DFT results

crystal & space group & system & functional & remark & calculated band gap [eV] & expt. \\
\hline
Pb2FeTaO6 & P4/mmm & - & DFT (r2SCAN) & not the ground state & 0.0 & - \\
ordered K$_{2}$CuAs$_{0.5}$Sb$_{0.5}$ & Amm2, No. 38 & [100] axis strained uniaxially by -2% & DFT (r2SCAN) & - & 1.3 & - \\
TaSn$_{3}$S$_{8}$ & P-3m1, No. 164 & (0001) in-plane biaxial strain of -1.5% & HSE06+D3(BJ) & - & 0.0 & - \\
BaMg$_{2}$La & Fm-3m, No. 225 & at the lattice parameters of CaMg$_{2}$La & v2-sregTM & - & 0.0 & - \\
SrPd$_{3}$Ge & Imma, No. 74 & - & DFT (PBEsol) & - & 0.0 & - \\
PdPtS$_{4}$ & Pca2$_{1}$, No. 29 & at the lattice parameters of PdPtSe$_{4}$ & r2SCAN-L & - & 0.0 & - \\
Ti$_{3}$GaC & Pm-3m, No. 221 & - & DFT (r2SCAN) & - & 0.0 & - \\
ZnSb$_{2}$O$_{6}$ & C2/m, No. 12 & under an applied pressure of 10 GPa & hybrid DFT (HSE06) & - & 2.7 & ZnSb2O6 (P42/mnm) at ambient pressure: band gap 3.31 eV (single crystal, 295 K, UV-vis absorption edge) \\
La2MnZnAs2S2 & P-4m2 & - & BLYP & doubtful: the gap is so narrow that the bands may be crossed or inverted & 0.1 & - \\
Ba3Zn4Ge2 & C2/m & - & MVS & - & 0.0 & - \\
KAsS3 & Immm & - & rSCAN & - & 1.5 & - \\
ε-Cu$_{3}$Sn & Pmmn, No. 59 & [010] axis strained uniaxially by -2.4% & DFT (r2SCAN) & - & 0.0 & unstrained Cu3Sn (phase not stated): band gap 0 eV (a metal, no gap) \\
ordered Hg$_{0.5}$Zn$_{0.5}$O & R-3m, No. 166 & under biaxial strain of -2.4% in the (10-10) plane, other dimensions fixed & DD-r2SCANH & - & 2.8 & - \\
Ba$_{2}$TiSnO$_{6}$ & Fm-3m, No. 225 & (001) in-plane biaxial strain of -1.5% & AM05 & - & 2.8 & - \\
Ta$_{2}$Sn$_{3}$Te$_{10}$ & P-3m1, No. 164 & - & hybrid DFT (HSE06) & - & 0.0 & - \\
Pt$_{2}$Ni$_{3}$Sn$_{4}$ & P3m1, No. 156 & - & hybrid DFT (HSE06) & - & 0.0 & - \\
Sn3SeTe5 & P3m1 & - & HSE06+D3(BJ) & - & 0.0 & - \\
CrAg3S4 & P-43m & - & DFT (PBEsol) & - & 0.0 & - \\
In$_{2}$SSe$_{2}$ & R3m, No. 160 & - & evGW@r2SCAN & - & 0.9 & - \\
Pb2ZrTiO6 & P4/mmm & - & hybrid DFT (HSE06) & - & 2.9 & - \\
tetragonal Zn$_{3}$P$_{2}$ & - & [001] axis strained uniaxially by +1.2% & PBE0@PBE & - & 1.8 & unstrained Zn3P2 (tetragonal, P42/nmc): band gap 1.5 eV (direct) \\
InAl$_{5}$NAs$_{5}$ & P3m1, No. 156 & - & M05-2X & - & 2.1 & - \\
ordered RbTa$_{0.5}$Nb$_{0.5}$O$_{3}$ & Imm2, No. 44 & at the lattice parameters of K$_{2}$TaNbO$_{6}$ & DD-r2SCANH & - & 4.0 & - \\
Cu$_{2}$FeSiS$_{4}$ & Pmn2$_{1}$, No. 31 & up-up-down-down spin configuration & DFT (PBEsol) & doubtful: the gap is so narrow that the bands may be crossed or inverted & 0.0 & - \\